{"formula": "orthorhombic cadmium(II) sulfate", "sg": "Cmcm", "xc": "hybrid DFT (HSE06)", "calculated Eg (direct) [eV]": 5.64}
{"formula": "NpAu2Ge2", "sg": "C2/m", "xc": "DFT (r2SCAN)", "total magnetic moment per atom [μB/atom]": 0.0}
{"formula": "rhombohedral CeRbTe2", "sg": "R-3m", "experimental value": "volume 39.57 Å³/atom (diffraction)", "xc": "r²SCAN+rVV10", "atomic volume [Å³/atom]": 40}
{"formula": "rhombohedral TlInC2N4", "sg": "R-3m", "xc": "r²SCAN+rVV10", "atomic volume [Å³/atom]": 15}
{"formula": "tetragonal Mo3Mg4O13", "sg": "I-42m", "xc": "DFT-PBE", "calculated Eg (direct) [eV]": 3.79}
{"formula": "monoclinic OsRuTe4", "sg": "P2_1/c", "xc": "DFT (r2SCAN)", "atomic volume [Å³/atom]": 22}
{"formula": "monoclinic InPt2KS6", "sg": "C2/m", "xc": "hybrid DFT (HSE06)", "calculated Eg (direct) [eV]": 2.73}
{"formula": "rhombohedral RbSbBF7", "sg": "R3m", "xc": "DFT-PBE", "formation energy from the elements [eV/atom]": -2.7}
{"formula": "MnFe2Co", "sg": "Fm-3m", "xc": "DFT (r2SCAN)", "D_calc [g/cm3]": 7.76, "cohesive energy per atom [eV/atom]": 4.28, "N(EF) [per eV per atom]": 0.93}
{"formula": "rhombohedral GaOs2W6Ta", "sg": "R3m", "xc": "DFT (r2SCAN)", "bulk modulus K [GPa]": 305}
{"formula": "triclinic Si4C12ClF15", "sg": "P1", "xc": "r²SCAN+rVV10", "formation energy from the elements [eV/atom]": -2.0}
{"formula": "hexagonal NiFeGe", "sg": "P-62m", "xc": "DFT (r2SCAN)", "shear modulus [GPa]": 65, "elastic modulus (E) [GPa]": 172}